DFT results

At the HSE06 level, a sheet of WS2 (-1% biaxial strain in its plane) shows a theoretical band gap Eg of 2.56 eV.

At the SCAN level, Hf3ZrS8 (space group Amm2, orthorhombic) shows a directionally averaged hole effective mass (harmonic mean) of 0.396 m_e.

At the r2SCAN level, a 2D slab of TaNbS2Se2 (uniaxially strained by +2% along a shortest lattice vector) shows a work function φ of 5.07 eV.

According to PBE, CsTlPb2F6 (space group R3, rhombohedral) (-1% equibiaxial strain in (0001)) has a total energy per atom referenced to zero strain of 0.758 meV/atom and an avg. in-plane stress (+ = tension) of -0.443 GPa.

At the WC level, Sn3As2 (space group Pn-3m, cubic) (under 1 GPa pressure) (remark: doubtful: the k-mesh, or the interpolation on it, may be too coarse) shows a DOS within ~0.2 eV of EF of 0.277 states/eV per atom.

At the r2SCAN level, Ga4Al2N3P3 (space group Cm, monoclinic) (under biaxial strain of -4.5% in the (100) plane, other dimensions fixed) shows a theoretical minimum direct band gap of 0.322 eV.

At the LDA level, ZnAsS (space group Pnma, orthorhombic) shows a formation energy from the elements of -0.35 eV per atom.

According to PBE+U, Sr3GaVO7 (space group I4mm, tetragonal) has a magnetization M of 0.00 μ_B/atom.

Measurements on HgTe (F-43m) find a Poisson's ratio of 0.344 (isotropic average of measured elastic constants) and a longitudinal speed of sound of 2.76 km/s (298 K). Measurements on HgTe (cubic, F-43m) find a Debye temperature of 143 K. According to r2SCAN, wurtzite HgTe (space group P63mc, hexagonal) has an elastic stiffness coefficient c44 of 11.04 GPa, a Hill-averaged Poisson ratio of 0.349, a speed of sound (longitudinal, polycrystalline) of 2.741 km/s, a transverse acoustic velocity vT in polycrystalline form of 1.321 km/s and a Debye temperature ΘD from the average sound velocity of 134.3 K.

Experimentally, unstrained Ni3Fe (Cu3Au type, Pm-3m) has a saturation moment per atom of 1.2 μB (ordered, approximate). At the PBE level, L12 Ni3Fe (space group Pm-3m) (+1% biaxial strain in the (001) plane) shows a magnetization M of 1.22 μ_B/atom.

According to rSCAN, W2HfVS8 (space group Pmm2, orthorhombic) has a DOS within ~0.4 eV of EF of 0.426 states/eV per atom.

At the PBE level, Ru2FeNi (space group C2/m, monoclinic) (+2.4% equibiaxial strain in (001)) shows a theoretical band gap Eg of 0.00 eV.

According to AM05, SrZrPt4 (space group F-43m, cubic) has a DOS within ~0.2 eV of EF of 0.478 states/eV per atom.

According to r²SCANh, In2TeSe (space group R3m, rhombohedral) has a theoretical minimum direct band gap of 0.783 eV.

At the PBE level, Zn2SeTe (space group Pm, monoclinic) shows a me* of 0.10 m_e.

At the PBE+D3(BJ) level, W3MoSe2Te6 (space group Pm, monoclinic) (-1% equibiaxial strain in (001)) shows a maximum distance from Te to its first-shell neighbors of 2.810 angstrom and an out-of-plane strain ε⊥ for the (001) orientation of 1.229 %.

According to LAK, CdMg3O4 (space group P-4m2, tetragonal) has a theoretical minimum direct band gap of 2.346 eV.

At the HSE06@PBE level, NaN3 (space group C2/m) (at 1.5 GPa) shows a theoretical minimum direct band gap of 5.854 eV.

According to PBE, CdZn5O6 (space group P3m1) (at 4 GPa) has a cell volume per atom of 12.7 Å^3/atom.

At the SevenNet-l3i5 (machine-learned potential) level, Ba2SrTi3O9 (space group Cmmm, orthorhombic) (-1.6% strain applied along the [100] axis) shows a total energy per atom referenced to zero strain of 2.654 meV/atom and a stress along the uniaxial loading direction (positive for tension) of -4.162 GPa.

According to HSEsol, MgSn2TeO6 (space group Fm-3m, cubic) has a theoretical band gap Eg of 3.18 eV.

According to r²SCAN+D3(BJ), AsI3 (space group P63, hexagonal) has a lowest Γ-point phonon frequency excluding acoustic modes (imaginary reported as negative) of 32.64 1/cm.

According to PBE, Mg3Zn5O8 (space group Pm) (+2% biaxial strain in the (001) plane) has a maximum distance from Mg to its first-shell neighbors of 2.021 angstrom and an out-of-plane strain ε⊥ for the (001) orientation of -2.827 %.

According to r2SCAN, AgAu2In (space group F-43m, cubic) has a lowest Γ-point phonon frequency excluding acoustic modes (imaginary reported as negative) of 85.74 1/cm.

At the rev-vdW-DF2 level, InTaN2F2 (space group P-4m2, tetragonal) shows a directionally averaged hole effective mass (harmonic mean) of 0.555 m_e.

At the GLLB-SC level, a sheet of WMoO4 shows a directionally averaged hole effective mass (harmonic mean) of 0.691 m_e.

According to PBEsol, La2FeTiS6 (space group Fm-3m, cubic) has an a of 9.081 angstrom, a density of 5.090 g/cm^3 and an average nearest-neighbor distance ⟨dNN⟩ of 2.417 angstrom.

According to PBEsol, epsilon-Au3In has a maximum distance from In to its first-shell neighbors of 2.982 angstrom.

As measured, unstrained GaN (hexagonal, P63mc) has a density of 6.1 g/cm³ (293 K). According to PBE, rock-salt GaN (-0.8% strain applied along the [111] axis) has an a of 4.260 angstrom, a density of 7.194 g/cm^3, an average nearest-neighbor distance ⟨dNN⟩ of 2.130 angstrom, a smallest first-neighbour distance of nitrogen of 2.130 angstrom, a maximum distance from N to its first-shell neighbors of 2.130 angstrom and a mean ε_trans of 0.109 %.

At the vdW-DF level, SnMgO2 (space group P4mm, tetragonal) shows a formation energy from the elements of -1.97 eV per atom.

According to PBEsol, Ba3In2O6 (space group I4/mmm) (-2.4% biaxial strain in the (100) plane) has a me* of 0.32 m_e.

At the r²SCAN+D4 level, AgNO2 (space group Imm2) shows a directionally averaged hole effective mass (harmonic mean) of 1.623 m_e.